Calculated properties

Ag2SiTe3 in No. 44 was studied in r2SCAN+rVV10, where its volume equals 30.0 Å³/atom.

When UO2(SeO3) (P21/m) is measured, the volume is 15.22 Å³/atom (diffraction). UO2(SeO3) in P21/m was studied in r2SCAN+rVV10, where its volume equals 14.8 Å³/atom.

Within r²SCAN, Zr10Pb3B14Bi in No. 156 is found to have a volume of 14.1 Å³/atom.

Within r²SCAN, ordered ZrVGe0.75Si0.25 in No. 6 is found to have a volume of 16.9 Å³/atom.